Calculated properties

According to r²SCAN, TaHfSi2 (R-3m) has a D(E) averaged from about 0.2 eV below to about 0.2 eV above EF of 0.508 states/eV per atom and a mean Fermi speed of 4.868 10⁵ m/s. At the GGA-PBEsol level, Sn3Pb2CaO9 (P4mm) shows a formation enthalpy of -1.72 eV atom⁻¹. At the SevenNet-l3i5+D3(BJ) (machine-learned potential) level, ordered In0.5Ga0.5Se (R3m) shows a V/N of 26.9 A^3/atom. According to GGA-PBEsol, ordered Sn0.25Ge0.625Si0.125 (R3m) has a lattice parameter along the a axis of 4.114 Å, a unit-cell parameter c of 41.26 Å, a ρ_calc of 5.178 g/cm³, a mean nearest-neighbour distance of 2.510 Å, a minimum first-shell distance around Sn of 2.581 Å and a maximum distance from Sn to its first-shell neighbors of 2.719 Å. At the LDA level, TiSiO4 (Cmmm) ((001) biaxial strain, ε∥ = +1%, ε⊥ = 0) shows an electron effective mass of 0.80 m0. At the rSCAN level, MoTi2N3 (P-3m1) shows a D(E) averaged from about 0.2 eV below to about 0.2 eV above EF of 0.499 states/eV per atom. According to GGA-PBE, GeSi5C5Sn (R3) has a formation enthalpy of 0.10 eV atom⁻¹. At the PBE+D3(BJ) level, 1T-HfS2 (-2% [1-100] uniaxial strain) (remark: without LO-TO splitting) shows a highest Γ-point phonon frequency of 338 1/cm. Measurements on unstrained HfS2 (P-3m1) find a highest zone-centre phonon of 336 cm⁻¹ (single crystal, Raman scattering).